Calculated properties

## barium cadmium fluoride (Ba3CdF8) in Pm, monoclinic, uniaxially strained by -1.2% along [100]
HSE06@PBE results
calculated energy gap: 6.9 eV

## 2H-AgNiO2 in P63/mmc, hexagonal
PBEsol results
DOS near EF (about ±0.2 eV): 0.609 states/eV per atom
spin polarization around the Fermi energy: 54.87 %
largest on-site spin moment: 0.508 Bohr magnetons
measured: AgNiO2 (2H hexagonal, charge-ordered sqrt3 x sqrt3 cell, P6322): ordered moment = 1.522 μB (for Ni, 4 K, neutron powder diffraction)

## magnesium zinc selenide (MgZnSe2) in R-3m, rhombohedral
LDA results
remark: doubtful: it includes the strain energy of another functional's geometry
energy relative to the R3m phase: 107.2 meV per atom

## hafnium zirconium oxide (HfZr3O8) in Pmm2, orthorhombic, uniaxially strained by +1% along [010]
PBEsol results
volume: 11 Å^3/atom